Simulation summary

Q: What does DFT (r2SCAN) give for Ag₂In in Cmcm (remark: doubtful: the k-mesh, or the interpolation on it, may be too coarse)?
A: The min. optical phonon freq. at Γ (imag. as negative) is 62.37 cm⁻¹.

Task: estimate the DFT (PBEsol) result for Sr2CaTe3 in P-3m1.
Answer: bulk modulus B0 37 GPa

Task: estimate the DFT (PBEsol) result for LiAgTe in F-43m.
Answer: V/N 22.1 Å³ per atom

Task: estimate the DFT (r2SCAN) result for HfPd₆Zn in P4/mmm (+1.5% isotropic strain within the (001) plane).
Answer: out-of-plane strain normal to (001) -2.264 %

Task: estimate the hybrid DFT (HSE06) result for TaRuO₄ in Cmmm.
Answer: magnetic moment 0.17 μB per atom

Q: What does SCAN+rVV10 give for Mg2SeTe in I-42d?
A: The calculated minimum direct energy gap is 2.958 eV.

Q: What does DFT (PBEsol) give for MnPtBr6 in R-3?
A: The bulk modulus B0 is 31 GPa.

Task: estimate the r2SCAN+rVV10 result for ordered Hf₀.₂Ti₀.₈S₂ in C2/m (-1.6% isotropic strain within the (001) plane).
Answer: a 20.99 Å, b-axis length 3.408 Å, unit-cell parameter c 8.454 Å, density 3.901 g/cm3, mean NN distance 2.424 Å and shortest S–neighbor distance in the first coordination shell 2.405 Å

Task: estimate the DFT (r2SCAN) result for Al₂CO in R-3m (+2% isotropic strain within the (11-20) plane) (remark: without LO-TO splitting).
Answer: highest-frequency Γ mode without LO–TO splitting 752 cm⁻¹

Q: What does optB88-vdW give for Mg2SiO4 in Fd-3m (-3.6% biaxial strain in the (001) plane)?
A: The V/N is 9.2 Å³ per atom.
Experimentally, unstrained Mg2SiO4 (Fd-3m) has a volume of 9.36 Å³/atom (diffraction).

Q: What does DFT (r2SCAN) give for Ag₂HgPbSTe₃ in Cm (remark: without LO-TO splitting)?
A: The highest-frequency Γ mode without LO–TO splitting is 242 cm⁻¹.

Task: estimate the DFT (PBEsol) result for Ca2HFCl2 in P-4m2.
Answer: ΘD (elastic) 414.2 K